Computed values

HSE06+D3 gives Hg5As2 (#199) a total magnetic moment per atom of 0.00 Bohr magnetons per atom. DFT-r2SCAN gives InTaSe2 (#187) a ρ of 8.28 g/cm³, an energy relative to competing phases of 24 meV/atom, an atomisation energy per atom of 4.57 eV atom⁻¹ and a N(E_F) of 0.36 per eV per atom. DFT-PBE predicts that PbBeSiO4 (#1) has a V/N of 13.2 Å³/atom. DFT-r2SCAN gives CrO2·H2O (P1) a total magnetic moment per atom of 0.00 Bohr magnetons per atom. DFT-PBE predicts that Sc4ZrSi5 (Cmcm) has a ρ of 3.78 g/cm³, an energy relative to competing phases of 7 meV/atom, an atomisation energy per atom of 5.40 eV atom⁻¹ and a N(E_F) of 0.51 per eV per atom. DFT-PBE predicts that La4Mo2O9 (#82) has a calculated smallest direct gap of 1.10 eV. Measurements on UO3 (P21) find a band gap of 2.17 eV (experimental value quoted from Idriss). DFT-HSE06 gives UO3 (#19) a calculated smallest direct gap of 3.78 eV. r2SCAN+U predicts that Mn5F16 (#2) has a ρ of 3.51 g/cm³ and an energy relative to competing phases of 62 meV/atom.